{"formula": "cotunnite-type SrH2", "xc": "HSE06+D3", "computed VBM–CBM gap [eV]": 4.11}
{"formula": "Th2Se5", "sg": "Pbcn", "xc": "LAK", "computed VBM–CBM gap [eV]": 1.37}
{"formula": "cubic Sc2O3", "sg": "Ia-3, no. 206", "case": "structure relaxed at the r²SCAN level", "xc": "G₀W₀@HSE06", "computed VBM–CBM gap [eV]": 7.01, "observed": "band gap = 6.0 eV (approximate)"}
{"formula": "MgO", "xc": "r2SCANh", "computed VBM–CBM gap [eV]": 6.64, "observed": "band gap = 7.83 eV"}
{"formula": "β-Ge3N4", "xc": "LDA", "computed VBM–CBM gap [eV]": 2.37}
{"formula": "Dy2O3", "sg": "Ia-3", "case": "on the r2SCAN structure", "xc": "HISS", "remark": "4f levels left out", "computed VBM–CBM gap [eV]": 6.26, "observed": "band gap = 4.9 eV (optical edge)"}
{"formula": "KSbSe2", "sg": "P-1", "xc": "HSEsol", "computed VBM–CBM gap [eV]": 2.05}
{"formula": "rhombohedral V2O3", "xc": "vdW-DF2", "computed VBM–CBM gap [eV]": 0.00, "observed": "V2O3 (phase not stated): band gap = 0.6 eV (approximate, insulating phase below about 150 K)"}